Computed values

tetragonal ordered Cs2.5K0.5S (I4/mcm) by DFT (PBE) => calculated band gap 0.00 eV
tetragonal Ca3Al2O6 (tricalcium aluminate) (I4/mmm) by r2SCAN meta-GGA => calculated band gap 3.21 eV
orthorhombic RbOH (rubidium hydroxide) (Cmc21) by r²SCAN+rVV10, quasi-harmonic to first order => mean linear thermal expansion at 300 K by r2SCAN 41.8 10⁻⁶/K, mean Grüneisen parameter at 300 K by r2SCAN 1.78, thermal pressure coefficient at 300 K by r2SCAN 3.35 MPa/K
Li3Ni2CoO6 (C2/m) by r²SCAN+U => energy of formation -1.56 eV/atom
tetragonal Al2BeS4 (I-42m) by r2SCAN meta-GGA => density 2.36 g/cm³, energy above competing phases -12 meV/atom, cohesive energy 4.51 eV/atom
monoclinic AlLiO4Si (Pc) by r2SCAN meta-GGA => volume 11.5 Å³/atom; vs experimental value: AlLiO4Si (Pna21): volume 11.54 Å³/atom (diffraction)
tetragonal ordered Cs0.5Na0.5Sn (I41/acd) by r2SCAN meta-GGA => volume 46.7 Å³/atom
triclinic B2P6S12 (P-1) by r²SCAN+D4 => density 2.16 g/cm³